Computed values

When Nd2PtPdP2 (P-6m2, No. 187) (on the lattice of La2PtPdP2) is calculated with hybrid DFT (HSE06), the theoretical electronic band gap is 0.00 eV.
When CsPbBr3 (R-3c, No. 167) (+3% biaxial strain in the (0001) plane) is calculated with GW (G0W0 from r²SCAN), the theoretical electronic band gap is 3.38 eV.
We ran RS-DDH on HfAs2O6F2 (P-3m1, No. 164) (on the lattice of HfP2O6F2) and found that its theoretical electronic band gap is 7.96 eV.
When PtTe5 (Cmmm) is calculated with hybrid DFT (HSE06), the theoretical electronic band gap is 0.00 eV.
We ran PBE0-1/3 on AuAsSe4 (P-1) and found that its theoretical electronic band gap is 2.70 eV.
We ran vdW-DF2 on NiSnO3 (R-3) and found that its theoretical electronic band gap is 0.35 eV.
We ran DFT (r2SCAN) on Ba3Y4O9 (R-3) (on the lattice of Ba3In4O9) and found that its theoretical electronic band gap is 4.54 eV. Experimentally, unstrained Ba3Y4O9 (R3) has a band gap of 5.59 eV (powder, diffuse reflectance).
We ran hybrid DFT (HSE06) on Al2S2Te (I4_1md, No. 109) and found that its theoretical electronic band gap is 3.56 eV.
We ran DFT (r2SCAN) on Fe2Ga2S5 (P-3m1) (remark: not the ground state) and found that its theoretical electronic band gap is 0.31 eV.
When RbNaCdS2 (I-4m2, No. 119) is calculated with M06-SX, the theoretical electronic band gap is 2.65 eV.
When Bi3AsSe6 (R3m, No. 160) (+2% biaxial strain in the (0001) plane, other dimensions held) is calculated with r²SCAN+D3(BJ), the theoretical electronic band gap is 0.32 eV.
We ran rMS-RPBEl on B11 TiAu (P4/nmm) (+1.6% uniaxial strain along [001]) and found that its theoretical electronic band gap is 0.00 eV.
We ran HSE12s on AgAl5 (C2/m) (on the lattice of NiAl5) and found that its theoretical electronic band gap is 0.00 eV.
We ran DD-r²SCANH on Na2TiTeO6 (Fm-3m, No. 225) and found that its theoretical electronic band gap is 4.13 eV.
When MgCN2 (I-42d) is calculated with DFT (r2SCAN), the theoretical electronic band gap is 4.61 eV.
We ran WC on BaMg2S3 (Immm) and found that its theoretical electronic band gap is 1.84 eV.
When Hf3MoN (Pm-3m, No. 221) is calculated with DFT (r2SCAN), the theoretical electronic band gap is 0.00 eV.
When RuPt5 (Cmmm, No. 65) is calculated with hybrid DFT (HSE06), the theoretical electronic band gap is 0.00 eV.
When Li6S2Se (I4/mmm, No. 139) (-1.5% biaxial strain in the (001) plane) is calculated with hybrid DFT (HSE06), the theoretical electronic band gap is 4.00 eV.
We ran hybrid DFT (HSE06) on TaPtGa (F-43m, No. 216) (+2% uniaxial strain along [110]) and found that its theoretical electronic band gap is 1.53 eV.
When Ru3Zr2Si (P-3m1, No. 164) is calculated with DFT (r2SCAN) (remark: doubtful: the gap is so narrow that the bands may be crossed or inverted), the theoretical electronic band gap is 0.10 eV.
We ran GW (G0W0 from r²SCAN) on NaMoTl2F6 (Fm-3m, No. 225) (+2% biaxial strain in the (111) plane, other dimensions held) and found that its theoretical electronic band gap is 3.46 eV.
We ran DFT-PBEsol on In3AlAs2Sb2 (P3m1, No. 156) (at 4 GPa) and found that its theoretical electronic band gap is 0.00 eV.
We ran DFT-PBEsol on stannite Cu2HgGeS4 (+2.25% shear strain between [001] and [110]) and found that its theoretical electronic band gap is 0.00 eV. When unstrained Cu2HgGeS4 (high-temperature orthorhombic, Pmn21) is measured, the band gap is 1.6 eV.